Simulation summary

Within r2SCAN, Li$_{2}$Co$_{2}$O$_{3}$ (space group P4$_{3}$2$_{1}$2, #96) is found to have a magnetic moment of 0.00 μB per atom.
hexagonal-diamond Ge (space group P63/mmc) was studied in PBEsol (remark: without LO-TO splitting), where its highest phonon wavenumber at q = 0 (without LO–TO splitting) equals 286 cm⁻¹. Measurements on it find a highest zone-centre phonon of 299 cm⁻¹ (4-layer polytype, powder, Raman).
Within LDA, ZnMgBr$_{2}$I$_{2}$ (space group Pmm2, #25) is found to have a formation energy from the elements of -1.25 eV per atom.
Within PBE, zincblende CdSe (space group F$\bar{4}$3m, #216) (remark: without LO-TO splitting) is found to have a highest phonon wavenumber at q = 0 (without LO–TO splitting) of 158 cm⁻¹. When it is measured, the zone-centre TO phonon is 169 cm⁻¹ (zincblende, 300 K).
GeSiO$_{4}$ (space group P2$_{1}$, #4) (-1.2% isotropic strain within the (100) plane) was studied in PBE, where its cell volume per atom equals 15.0 Å^3/atom.
Within PBE, TiSO$_{5}$ (space group Pnma, #62) (-0.8% isotropic strain within the (100) plane) is found to have a unit-cell parameter a of 11.26 Å, a cell parameter along the b axis of 5.262 Å, a c lattice constant of 6.596 Å, a crystallographic density D$_{x}$ of 2.718 g/cm³, an average nearest-neighbor distance ⟨d$_{NN}$⟩ of 1.566 Å and a shortest center-to-vertex distance in the S coordination polyhedron of 1.468 Å. In the lab, TiSO5 (Pnma) shows a = 10.953, b = 5.152, c = 6.426 Å (298 K, diffraction, on the paper's own axes). In the lab, unstrained TiSO5 (orthorhombic, Pmn21) shows a density of 2.96 g/cm³.
Within PBEsol, WMo$_{3}$Ir$_{2}$Pt$_{2}$ (space group Pmm2, #25) (uniaxially strained by +3.6% along [010], zero transverse strain) is found to have an electronic density of states near the Fermi level (within about 0.2 eV) of 0.583 states/eV per atom, an E$_{strained}$ − E$_{unstrained}$ of 31.36 meV per atom and a longitudinal stress in uniaxial tension (+) or compression (−) of 17.82 GPa.
A sheet of PbSnBr4 was studied in HSE06@PBE, where its electron affinity equals 4.09 eV.